Calculated properties

* orthorhombic Cd3HgSSe3 [Amm2]: HSE06 calculated band gap 1.1 eV
* KNCO [R3m], (11-20) surface, 12.5 Å film: BLYP ionization energy 5.3 eV
* Hf6Zr2Ti2Se19Cl, sheet: TM work function 5.0 eV
* phenacite-type Ge3N4, Mg substituting for Ge, 1 out of 12: r2SCAN lattice constant a 8.093 Å, lattice constant c 3.096 Å, mean distance from the doped site to its 4 nearest neighbours 1.968 Å, change in volume per atom 2.497 %
* CuBSSe [Cc]: PBEsol formation energy -0.3 eV per atom
* orthorhombic Ag2Te3 (010) [Immm], 13.0 Å thick: PBEsol calculated band gap 0.0 eV
* YGaF6 [Fm-3m], (001) surface, 16.2 Å film: PBEsol electron affinity 3.6 eV
* Mg4PdAu2, (0001) film, about 15 Å thick (on the ordered crystal's own axes), with Al for the outermost Mg: PBEsol work function 4.4 eV
* orthorhombic Mn3Ir2Pt10Ga [Pmm2], long dopant–dopant distance: LDA density of states within about 0.4 eV of the Fermi level 0.855 states/eV per atom, spin polarisation near the Fermi level 37.34 %, net spin moment of the cell 11.2 μB, largest spin moment on one atom 3.401 μB
* A15 Ta3Sn, Co substituting for Sn, 25% Co-doped: PBEsol density of states within about 0.4 eV of the Fermi level 1.160 states/eV per atom
* CdSiSb2, (110) surface slab, ca. 9 Å thick, in the ordered crystal's own setting, outermost Sb sites occupied by Bi: HSE06 ionization energy 4.7 eV
* TiMnSb [P4/nmm]: PBEsol bulk modulus 126 GPa
* CuSiO3 [Pmma], Te substituting for Cu, 1 in 8: HSE06 (remark: not the ground state; doubtful) calculated widest gap near the Fermi level 0.878 eV; vs measured: undoped CuSiO3 (dehydrated dioptase, R-3): band gap 3.52 eV (powder, 300 K, UV-VIS reflectance)
* orthorhombic Sr2TaTiNi2As4 [C222]: SCAN+rVV10 formation energy -0.8 eV per atom
* rhombohedral Mo2AlC [R3m]: OFR2 calculated band gap 0.0 eV
* trigonal Mo2CrRuN4 [P3m1]: SevenNet-0 (machine-learned potential) (remark: doubtful: the cell is unstable against strain in DFT) bulk modulus 342 GPa
* MgNi2Cu3 [R-3m], (0001) surface, 18.8 Å film: HSE06 calculated band gap 0.0 eV
* monoclinic TiMnS4 [P2/m], isolated sheet, 2 monolayers: HSE06 largest spin moment on one atom 3.347 μB
* RbGeO6I [P312], neutral Ge interstitial, 27-atom cell: HISS+SOC calculated widest gap near the Fermi level 4.050 eV, calculated gap between filled and empty levels 4.050 eV
* monoclinic MgCd7Se4Te4 [Cm], middle impurity pair: HSE06 calculated widest gap near the Fermi level 1.240 eV, calculated gap between filled and empty levels 1.240 eV
* rhombohedral NiO2 [R-3m], isolated sheet, 2 monolayers: r2SCAN+D3(BJ) (remark: doubtful: two programs disagree under rVV10) hole mass (harmonic mean over directions) 3.009 m_e
* tetragonal KAuC2 (110) [P4/mmm], 12.0 Å thick: HSE06 calculated band gap 2.9 eV
* monoclinic Cr2MnZnF8 (100) [C2/m], 6.8 Å thick: PBEsol (remark: not the ground state) magnetic moment 1.1 μB per atom
* tetragonal VW2B2 [P4/mbm]: r2SCAN density of states within about 0.4 eV of the Fermi level 0.419 states/eV per atom